| Crystal | Space group | System | Theory | Result | observed |
|---|---|---|---|---|---|
| SrY2O4 | #227 | - | hybrid DFT (HSE06) | crystallographic density Dx 4.707 g/cm³; average nearest-neighbour interatomic distance 2.303 angstrom; unit-cell edge length a 9.760 angstrom; average bond length from Sr to its 4 closest atoms 2.399 angstrom | SrY2O4 (Pnma): density 5.28 g/cm³ (polycrystal, 298 K, 98.8% dense, geometric measurement) |
| LaLu5Bi2O6 | Cm | - | DFT (r2SCAN) | crystallographic density Dx 9.854 g/cm³; average nearest-neighbour interatomic distance 2.340 angstrom; unit-cell edge length a 12.78 angstrom; b 3.845 angstrom; unit-cell parameter c 11.55 angstrom; angle between the a and c axes of the conventional cell 115.0 deg | - |
| Mg2Nb2IBr7 | Cm | - | r2SCAN+D3(BJ) | crystallographic density Dx 4.772 g/cm³; average nearest-neighbour interatomic distance 2.628 angstrom; unit-cell edge length a 13.02 angstrom; b 7.252 angstrom; unit-cell parameter c 9.259 angstrom; angle between the a and c axes of the conventional cell 132.9 deg | - |
| Sc3HF2Br3I3 | #8 | - | r2SCAN+D3(BJ) | crystallographic density Dx 4.846 g/cm³; average nearest-neighbour interatomic distance 2.511 angstrom; unit-cell edge length a 6.557 angstrom; b 11.36 angstrom; unit-cell parameter c 7.629 angstrom; angle between the a and c axes of the conventional cell 106.6 deg | - |
| Sr2Cu2NiO2Se2 | #139 | - | DFT (r2SCAN) | crystallographic density Dx 6.104 g/cm³; average nearest-neighbour interatomic distance 2.331 angstrom; unit-cell edge length a 3.922 angstrom; unit-cell parameter c 19.49 angstrom; average distance from the Ni site to its 4 nearest neighbors 1.961 angstrom | a = 4.026, c = 18.406 Å (tetragonal Sr2Mn3Sb2O2 type, 300 K, combined synchrotron X-ray and neutron powder diffraction) |
| K2NaAs | F-43m | - | DFT (r2SCAN) | crystallographic density Dx 2.562 g/cm³; average nearest-neighbour interatomic distance 3.334 angstrom; unit-cell edge length a 7.700 angstrom; average distance from the As site to its 8 nearest neighbors 3.334 angstrom | - |
| Li3N | #221 | uniaxial strain ε = -1% along [001] | DFT (r2SCAN) | crystallographic density Dx 1.010 g/cm³; average nearest-neighbour interatomic distance 1.924 angstrom; shortest N–neighbor distance in the first coordination shell 1.914 angstrom; longest N bond length in the first coordination shell 1.935 angstrom; mean transverse normal strain 0.095 % | unstrained Li3N (P6/mmm): density 1.27 g/cm³ |
| Sc6CuAuIn4 | #139 | - | DFT (r2SCAN) | crystallographic density Dx 6.515 g/cm³; average nearest-neighbour interatomic distance 2.982 angstrom; unit-cell edge length a 4.717 angstrom; unit-cell parameter c 22.67 angstrom; average bond length from Au to its 8 closest atoms 2.868 angstrom; average bond length from Cu to its 8 closest atoms 2.868 angstrom | - |